DFT results

Compound	Symmetry	Case	Functional	Remark	Result	experiment
Sn2InIBr4	I4/mcm	-	r2SCAN+rVV10	-	magnetic moment per atom 0.00 μ_B/atom	-
As2Te2S	P2_1/c	-	DD-r2SCANH with spin-orbit coupling	-	excess of the smallest direct bandgap over the fundamental bandgap at the DD-r2SCANH level 0.07 eV	-
NaTaO2	R3m	-	r2SCAN	-	ε(0) 10.1	-
Sc3CdC	Pm-3m	-	PBEsol	-	volume per atom 18.4 Å^3/atom	-
chalcopyrite cadmium tin diphosphide	I-42d	-	HSE06	-	calculated VBM–CBM gap 1.20 eV	band gap 1.17 eV (chalcopyrite)
LiNH2 (lithamide)	P2/c	-	r2SCAN+rVV10	-	ΔHf -0.57 eV per atom	LiNH2 (I-4): formation enthalpy -0.4654 eV/atom
ErGa3	Pm-3m	-	PBE	4f moments left out	magnetic moment per atom 0.00 μ_B/atom	-
WZn3O6	R3	-	a calculation of effective masses (r2SCAN on HSE06's structure, without spin-orbit coupling)	-	hole effective mass in the lightest direction 1.18 m_0; largest principal effective mass of holes 7.51 m_0; vertical energy spacing from the valence band edge to the next band below 0.06 eV; minimum interband spacing to the next-higher band over near-edge electron states 0.39 eV; smallest separation ΔE_min to the next band for near-edge hole states 0.00 eV	-
BaCa2Cl6	P-31m	-	r2SCAN+rVV10	-	ΔHf -2.83 eV per atom	-
LaAgSi	P-6m2	-	anisotropic Eliashberg theory in PBEsol	-	superconducting critical temperature Tc (anisotropic Migdal–Eliashberg) 1.2 K	-
PbZrAs2O8	C2/m	-	r2SCAN	-	density ρ 5.25 g/cm3; E_compound − E_competing phases 12 meV/atom; cohesion energy 5.06 eV per atom	-
NaYO2	R-3m	-	PBEsol	-	volume per atom 13.7 Å^3/atom	NaYO2 (C2/c): volume 13.62 Å³/atom (diffraction)
CsPd4P2	Cmmm	-	PBE	-	density ρ 6.63 g/cm3; E_compound − E_competing phases 32 meV/atom; cohesion energy 3.68 eV per atom; density of states at the Fermi level 0.58 per eV per atom	-
NaBiMo2O8	I-4	-	r2SCAN+rVV10	-	volume per atom 13.0 Å^3/atom	-
NiYbNaH4	I4mm	-	r2SCAN	the magnetic order is undecided	magnetic moment per atom 0.00 μ_B/atom	-
Rb2N3Br	R-3m	window: 80 400	r2SCAN	-	frequency of the most intense Raman mode in the 80–400 cm⁻¹ range 113 cm-1; Raman efficiency of the most intense line between 80 and 400 cm⁻¹ 372.1 10⁻⁹ per cm and steradian; combined scattering efficiency of all Raman peaks from 80 to 400 cm⁻¹ (longitudinal optical phonons omitted) 375.9 10⁻⁹ per cm and steradian; integrated intensity of the dominant Raman line in the 80 to 400 cm⁻¹ window normalised to the sum over all lines above 50 cm⁻¹ (LO lines excluded) 92 %; highest Γ-point phonon frequency without LO–TO splitting 2144 cm-1	-
In2S3 (indium sulphide)	P-3m1	-	HSE06	-	calculated Eg^dir 1.62 eV	In2S3 (β, I41/amd): smallest direct gap 2.0 eV (300 K, optical)
Na9H4F5	Immm	-	HSE06+D3	-	calculated VBM–CBM gap 5.53 eV	-
PdPt2Si	I4/mcm	-	r2SCAN, for the best-conducting or the mean polarisation	-	lowest plasmon energy (best-conducting or mean polarization) 18.32 eV	-
CuLuO2	P6_3/mmc	temperature: 300	r2SCAN	-	τ_4ph⁻¹/τ_tot⁻¹ for heat-carrying modes (r2SCAN-BTE, T = 300 K) 11 %; phonon MFP at 50% of cumulative κL at room temperature from the Boltzmann transport equation with r2SCAN 173.8 nm	-
LiAlTe2O6	P2_1	-	r2SCAN, static, by perturbation theory	-	zero-frequency NLO coefficient d for co-polarized fields, maximized over direction 4.68 pm/V; zero-frequency second-order non-linear optical coefficient d of the powder 3.92 pm/V	-
In2Ba3As4	C2/c	-	r2SCAN+rVV10	-	effective mass of electrons 0.31 m_0	-
BiCaRb	P4/nmm	-	DD-RSH-CAM with spin-orbit coupling	-	calculated excess of the smallest direct bandgap over the fundamental bandgap at the DD-RSH-CAM level 0.06 eV	-
TaTe2O6Cl	R-3m	-	r2SCAN+rVV10	-	volume per atom 17.1 Å^3/atom	-
CaI2·H2O	Imm2	-	HSE06	-	calculated VBM–CBM gap 4.21 eV	-
cubic perovskite CsCaF3	Pm-3m	-	r2SCAN	without LO-TO splitting	ω_max(Γ) 370 cm-1	-
NiAs-type CuSn	P63/mmc	-	PBEsol	-	ΔHf -0.05 eV per atom	-
NiNaTe	P4/nmm	-	r2SCAN+rVV10	-	volume per atom 20.8 Å^3/atom	-
CdHgMg2	Pmm2	-	phonons alone in PBEsol, at 300 K	-	electron mean free path at room temperature 15.9 nm	-
Sn2Al3Zn3Li12	R3m	-	r2SCAN	-	ΔHf -0.29 eV per atom	-
Tl2LiCs2Cl5	I-4m2	-	r2SCAN+rVV10	-	volume per atom 28.5 Å^3/atom	-
NaSbS2 (sodium metathioantimonite)	R-3m	-	PBEsol	-	ε(0) 75.8	-